First-principles data

| Formula | Space group | Case | experiment | Theory | Remark | Result |
|---|---|---|---|---|---|---|
| Li2Mg (100) surface | Cmcm | thickness t = 4.9 Å | - | PBE+D3(BJ) | - | calculated band gap 0.00 eV |
| CdHgSSe (11-20) surface | P3m1 | thickness t = 8.6 Å | - | HSEsol | - | calculated smallest direct gap 1.944 eV |
| SnSiO4 | C2 | - | - | PBE | - | mean electron effective mass 0.68 m_e |
| Mo4Se3STe4 | - | sheet | - | PBEsol | - | mean distance to the nearest neighbour 2.541 Å; height between the outermost atoms 3.521 Å; lattice constant a 6.725 Å; mean distance from Se to its 3 nearest neighbours 2.532 Å; mean distance from S to its 3 nearest neighbours 2.402 Å |
| C49-TiSi2 | - | Ge dopant on a Si site (GeSi) (12-fold site), 5% Ge doping | - | PBEsol | - | density of states within about 0.4 eV of the Fermi level 0.288 states/eV per atom |
| MgCuAs | P4/nmm | (001) surface, 12.5 Å film | - | PBE | doubtful: it includes the strain energy of another functional's geometry | surface energy 0.54 J/m2 |
| Cu | Fm-3m | - | volume = 11.50 Å³/atom (diffraction) | LDA | - | volume 10.8 Å³/atom |
| MgZnSiS4 | Imma | - | - | PBEsol | - | hole mass (harmonic mean over directions) 1.038 m_e; shear modulus (Hill average) 27.15 GPa; Young's modulus (Hill average) 73.18 GPa; highest zone-centre vibration of the computed cell 436.8 cm⁻¹; Poisson's ratio (Hill average) 0.347; longitudinal speed of sound in a polycrystal 6.074 km/s |
| ScV4N5 (101) surface | P4/mmm | thickness t = 11.3 Å | - | PBE | doubtful: the cells may differ in a second way, such as a distortion that only some of them made, so their differences needn't come from the stated change | density of states within about 0.2 eV of the Fermi level 0.550 states/eV per atom |
| Ge2TeS | - | freestanding sheet | - | MACE-MPA-0 (machine-learned potential) | - | formation energy -0.13 eV/atom |
| ScInAl4N6 | Cm | - | - | PBE | - | lattice constant a 5.661 Å; lattice constant b 9.847 Å; lattice constant c 5.153 Å; β of the conventional cell 90.12 ° |
| MgHgZn2S4 | P3m1 | As dopant on a S site (AsS) (next to 3 Hg and 1 Zn), substitution level 1/16 | - | HSE06 | doubtful | calculated widest gap near the Fermi level 1.205 eV; net spin moment of the cell 0.000 μB; largest spin moment on one atom 0.000 μB |
| YSc4GaN6 | C2 | - | - | PBE | - | lattice constant a 5.581 Å; lattice constant b 9.656 Å; lattice constant c 5.591 Å; density 4.939 g/cm³; mean distance to the nearest neighbour 2.227 Å; β of the conventional cell 109.5 ° |
| InGaPAs | R3m | neutral antisite P on the Ga sublattice (PGa), pure-element reservoirs, 28-atom supercell | - | PET-OMAD-S (machine-learned potential) | - | formation energy 2.03 eV |
| Al4GeO8 (001) surface | C2/m | thickness t = 22.7 Å | - | PBEsol | - | electron affinity 4.56 eV |
| Ru2GaP (100) surface | P2_1 | thickness t = 4.8 Å | - | PBE | - | work function 4.60 eV |